First-principles data

Within PBEsol, Mn2Ni3Ge (P63/mmc) is found to have a total magnetic moment per atom of 1.38 Bohr magnetons per atom. Within TASK, Cr2 Sc1 Si2 (I4/mmm) (remark: not the ground state; doubtful) is found to have a total magnetic moment per atom of 1.18 Bohr magnetons per atom. Co2 Ni4 Pd1 Pt1 (Pmmm) was studied in PBEsol, where its total magnetic moment per atom equals 0.88 Bohr magnetons per atom. Sc4ZrFe5 (P4/mmm) was studied in HSEsol, where its total magnetic moment per atom equals 0.92 Bohr magnetons per atom. Within LDA, HfZr2VSe8 (P2/m) is found to have a total magnetic moment per atom of 0.09 Bohr magnetons per atom. Fe1 Hf1 Pd6 (P4/mmm) was studied in PBEsol, where its total magnetic moment per atom equals 0.55 Bohr magnetons per atom. Na3PuO4 (Fmmm) (+2.4% biaxial strain in the (001) plane) was studied in PBE0, where its total magnetic moment per atom equals 0.38 Bohr magnetons per atom. CoAu2CuIn2 (P3m1) was studied in r2SCAN, where its total magnetic moment per atom equals 0.28 Bohr magnetons per atom. Fe1 In3 Ir4 (P4/mmm) was studied in PBEsol, where its total magnetic moment per atom equals 0.52 Bohr magnetons per atom. Within HISS, Th3P4-type Sm₃S₄ (on the lattice of La3S4) is found to have a total magnetic moment per atom of 2.29 Bohr magnetons per atom. Within HSE06, C6 Cr1 Si4 W1 (P3m1) (+2.4% biaxial strain in the (0001) plane, other dimensions held) is found to have a total magnetic moment per atom of 0.17 Bohr magnetons per atom. Within HSE12s, Li2 Mn1 Se4 Sn1 (I-4) is found to have a total magnetic moment per atom of 0.00 Bohr magnetons per atom. Within HSE06, Ga1 Mn2 Nb1 (Fm-3m) (spins ferromagnetic) is found to have a total magnetic moment per atom of 1.53 Bohr magnetons per atom. GdAgIn (P-62m) was studied in PBEsol+SOC, where its total magnetic moment per atom equals 2.37 Bohr magnetons per atom. Bi1 N3 Pu4 (Pm-3m) was studied in rVV10, where its total magnetic moment per atom equals 2.50 Bohr magnetons per atom. Cr6 Ga6 Mn1 (Immm) was studied in SCAN (remark: doubtful), where its total magnetic moment per atom equals 0.43 Bohr magnetons per atom. MgV2O4 (I41/amd) was studied in BLYP, where its total magnetic moment per atom equals 0.00 Bohr magnetons per atom. Cl3 Co1 Tl1 (P6₃/mmc) (spins 90° spiral) was studied in WC, where its total magnetic moment per atom equals 0.00 Bohr magnetons per atom. Within HSE06, Cr1 Cu5 (Cm) is found to have a total magnetic moment per atom of 0.00 Bohr magnetons per atom. Fe3 Nb1 Ta2 (P4/mmm) was studied in LDA, where its total magnetic moment per atom equals 0.41 Bohr magnetons per atom. Al1 Cr1 Ga1 In1 O6 (R3) (spins 120° spiral) was studied in PBEsol, where its total magnetic moment per atom equals 0.00 Bohr magnetons per atom. Within SOGGA, Re1 S3 Se3 V2 (Cm) (on the lattice of Mo2ReS3Se3) is found to have a total magnetic moment per atom of 0.08 Bohr magnetons per atom. Measurements on unstrained SrFeO3 (Pm-3m) find a saturation moment per atom of 0.7 μB (in a saturating field, 4 K, pulsed-field magnetization along [111]). Within HLE17, cubic perovskite SrFeO₃ (+2% biaxial strain in the (001) plane, other dimensions held) is found to have a total magnetic moment per atom of 0.83 Bohr magnetons per atom. Fe2 In1 Ti1 (P4/mmm) (spins up-up-down-down) was studied in PBEsol, where its total magnetic moment per atom equals 0.00 Bohr magnetons per atom.